Computed values

Nb<sub>6</sub>Pd<sub>7</sub> [R-3m, rhombohedral] by SevenNet-l3i5 (machine-learned potential) -> V/N 16.7 A^3/atom
Co3Ru2Cu2 [C2/m] by GGA-PBEsol -> density of states within about 0.2 eV of the Fermi energy 1.166 states/eV per atom, spin polarisation of the electronic states near the Fermi level -13.39 %, highest spin moment of any atom 1.298 Bohr magnetons
Hf3Pt2NiGe3 [P3m1] by GGA-PBEsol (remark: without LO-TO splitting) -> ω<sub>max</sub>(Γ) 258 cm^-1
SnSe, two-dimensional structure by GGA-PBEsol -> ionization potential (IP) 4.18 eV
BaSi2 [P4332], -0.75% biaxial strain in the (001) plane by GGA-PBEsol (remark: without LO-TO splitting) -> ω<sub>max</sub>(Γ) 374 cm^-1; vs observed: BaSi2 (orthorhombic, Pnma): highest zone-centre phonon 486 cm⁻¹ (film, Raman microscopy)
ZrTiTa<sub>2</sub>N<sub>4</sub> [Pmm2, orthorhombic] by GGA-PBEsol -> density of states within about 0.2 eV of the Fermi energy 0.357 states/eV per atom
BaNb<sub>2</sub>O<sub>6</sub> [Pmma, orthorhombic], ε<sub>biax</sub> = +2.4% in the (001) plane by r²SCAN -> longest Ba–neighbour distance in the first coordination sphere 2.897 Å, out-of-plane strain normal to (001) -1.682 %
LaFe<sub>2</sub>Si [P6<sub>3</sub>/mmc, hexagonal] by PET-OMat-S (machine-learned potential) -> isotropic shear modulus μ (Hill approximation) 37.87 GPa, Young's modulus E in the Hill approximation 100.1 GPa, single-crystal elastic constant C11 198.9 GPa, single-crystal elastic constant C12 79.10 GPa, single-crystal elastic constant C13 41.79 GPa, single-crystal elastic constant C33 141.7 GPa
ScMn<sub>3</sub>Ag<sub>12</sub> [P4/mmm, tetragonal] by MACE-MPA-0 (machine-learned potential) (remark: not the ground state) -> enthalpy of formation 0.09 eV atom⁻¹
Ag5Pd5Sn2 [Pmmm], Pmmm order with 33% unlike pairs by GGA-PBEsol -> V/N 16.4 A^3/atom
Sb<sub>2</sub>Ga<sub>2</sub>SSe<sub>5</sub> [P-3m1, trigonal], uniaxial strain ε = -0.5% along [11-20] by rev-vdW-DF2 -> density of states within about 0.2 eV of the Fermi energy 0.178 states/eV per atom, strain-induced change in total energy 0.145 meV atom⁻¹, uniaxial stress σ (positive in tension) -0.378 GPa
Ta<sub>3</sub>Nb<sub>4</sub>Rh<sub>6</sub> [R-3m, rhombohedral] by r²SCAN -> theoretical density 12.15 g/cm3, ⟨d<sub>NN</sub>⟩ 2.621 Å, unit cell dimension a 5.236 Å, length of lattice vector c 26.46 Å, ⟨d<sub>NN</sub>⟩ (Rh site, 12-fold coordination) 2.782 Å
C<sub>12</sub>H<sub>4</sub>I<sub>4</sub>O<sub>2</sub>S<sub>4</sub> [P-1, triclinic] by HSE06+D3(BJ) -> V/N 16.6 A^3/atom; vs observed: volume 17.76 Å³/atom (300 K, diffraction)
CsKTeSe [P3m1], +2.4% uniaxial strain along [11-20] by HSE -> V/N 45.6 A^3/atom
CmPd<sub>3</sub> [Pm-3m, cubic] by r²SCAN -> magnetization M 0.00 μ_B/atom
Nb6MnMg [Pm-3], -2.4% uniaxial strain along [111] by r²SCAN -> V/N 17.1 A^3/atom